ThCr2Si2-type Co2LaP2(101), 3.5 Å thin film by DFT (LDA) => calculated band gap E_g 0.0 eV; vs experimental value: bulk Co2LaP2 (I4/mmm): band gap 0 eV (a metal, no gap)
AlCu3Ti2 (space group P63/mmc), Sn at the Al position (SnAl), 1-in-6 replacement by DFT-PBEsol => density of electronic states g(E) within roughly 0.4 eV on either side of the Fermi level 0.879 states/eV per atom, spin polarization near the Fermi level 18.08 %, M_tot per cell 15.87 μB, highest spin magnetic moment among all atomic sites 1.032 μB
LaCuO3 (space group Pbcm), (110) surface, 7.6 Å film by DFT-r2SCAN => electron affinity (EA) 3.6 eV
FeIr7 (space group I4/mmm), Pt at the Fe position (PtFe), 1-in-4 replacement by DFT-r2SCAN (remark: doubtful) => M_tot per cell 4.55 μB
P2Rh2SSe (space group P21) by BEEF-vdW => photon energy at which the absorption coefficient reaches 10 μm⁻¹ 1.615 eV, 589 nm reflectivity 53.71 %, n at 589 nm 5.421, extinction coefficient κ (λ = 589 nm) 2.369, n at 193 nm 1.272, extinction coefficient κ (λ = 193 nm) 1.942
Al6InN7 (space group Imm2) by DFT-PBEsol => formation energy per atom -1.2 eV per atom
Ag7Sn3 (space group C2/m) by DFT-r2SCAN => Debye temperature from elastic constants 160.2 K
Nb5MoC3N3 (space group P3m1), neutral N vacancy (site 3 of 3), 48-atom cell by DFT-r2SCAN => density of electronic states g(E) within roughly 0.4 eV on either side of the Fermi level 0.367 states/eV per atom
Nb6RhNi (space group Pm-3), neutral Ni-on-Rh antisite, 32-atom cell, from the pure elements by PET-OMat-S (machine-learned potential) => defect formation energy 0.8 eV
In2SeTe (space group Cm), atomically thin sheet, thickness of 2 layers by HSE06+D3 => cleavage energy E_cl 0.2 J/m^2
beta-InSe (space group P63/mmc) by DFT-HSE06 => calculated max. energy gap near E_F 1.216 eV, calculated gap between the highest occupied and lowest unoccupied levels 1.216 eV; vs experimental value: band gap 1.34 eV (12 K, photoluminescence)
LaIrSiP (space group P4/nmm), neutral Si-on-Ir antisite, 32-atom cell by DFT (LDA) => density of electronic states g(E) within roughly 0.4 eV on either side of the Fermi level 0.365 states/eV per atom
MoNbS6W (space group P3m1) by HSE06+D3(BJ) => density of electronic states g(E) within roughly 0.4 eV on either side of the Fermi level 0.209 states/eV per atom
Br2CsLi (space group Immm) by DFT-r2SCAN => mean atomic volume 35 Å^3/atom
InAl3AsSb3 (space group Pm), neutral Sb vacancy (next to 2 Al and 2 In), 32-atom cell by DFT-r2SCAN (remark: doubtful) => M_tot per cell 0.167 μB, highest spin magnetic moment among all atomic sites 0.020 μB
BaLa2S4 (space group I-42d), K at the Ba position (KBa), 1-in-4 replacement by DFT-r2SCAN => lattice parameter a 8.931 angstrom, c lattice constant 8.961 angstrom, ⟨d⟩ from the doped site to its 8 NNs 3.197 angstrom, change in average atomic volume -0.770 %
Ni8Si (space group I4/mmm), neutral H interstitial, 27-atom cell by DFT-r2SCAN => displacement d_max of the most displaced host atom 0.040 angstrom
C2NNbTi2 (space group I4mm), neutral Ti vacancy (VTi) (next to 2 C and 4 N), 30 atoms/cell by HISS => density of electronic states g(E) within roughly 0.4 eV on either side of the Fermi level 0.201 states/eV per atom
HoRu2Si2 (space group I4/mmm), (100) surface, 4.1 Å film by DFT-HSE06 => calculated band gap E_g 0.0 eV
MoPt(101) (space group P4/mmm), 4.5 Å thin film by r2SCAN+SOC => γ_surf 2.2 J/m^2
Au3Ni (space group P4/mmm) by DFT (LDA) (remark: doubtful: it includes the strain energy of another functional's geometry) => formation energy per atom 0.0 eV per atom
CSi13 (space group Imm2), neutral Si vacancy (VSi) (site 3 of 7), 28 atoms/cell by rMS-RPBEl (remark: doubtful: the moment doesn't fit the electron count, so bands are partly filled on this k-mesh) => M_tot per cell 0.876 μB, highest spin magnetic moment among all atomic sites 0.293 μB
GeO8Sn3 (space group Pmmm), F at the O position (FO) (site 4 of 4), 1-in-16 replacement by DFT-r2SCAN => ΔE_sub 0.7 eV
Bi2Se2Te (space group Immm), (100) surface, 12.7 Å film by TASK => electron affinity (EA) 3.8 eV
La2MgO6Zr(010) (space group P21/c), 5.8 Å thin film by WC => ionization energy 5.0 eV
Cd3S3Se2TeZn3 (space group Cm), neutral Se interstitial (Se_i), 36 atoms/cell by DFT-r2SCAN => displacement d_max of the most displaced host atom 1.937 angstrom
Au3CuTiZr (space group Imm2) by DFT-r2SCAN => net magnetic moment μ 0.2 μB/atom
Pt5Rh2(001) (space group C2/m), 6.1 Å thin film by DFT-PBEsol => E_vac − E_F 5.2 eV
AsCs2Mg2P5Zn6 (space group Fmm2) by SevenNet-l3i5 (machine-learned potential) => formation energy per atom -0.4 eV per atom
CdTe (space group Pbca) by Stillinger-Weber (force field) => mean atomic volume 37 Å^3/atom; vs experimental value: CdTe (F-43m): volume 34.01 Å³/atom (diffraction)
Zn3Al2Zr3N8 (space group Cm), neutral Zr vacancy (site 2 of 2), 32-atom cell by DFT-HSE06 => M_tot per cell 4 μB, highest spin magnetic moment among all atomic sites 0.750 μB
Ni2P2U (space group I4/mmm), neutral P vacancy (VP), 25 atoms/cell by DFT-r2SCAN (remark: doubtful) => density of electronic states g(E) within roughly 0.4 eV on either side of the Fermi level 0.824 states/eV per atom, spin polarization near the Fermi level 23.40 %, M_tot per cell 6.046 μB, highest spin magnetic moment among all atomic sites 2.156 μB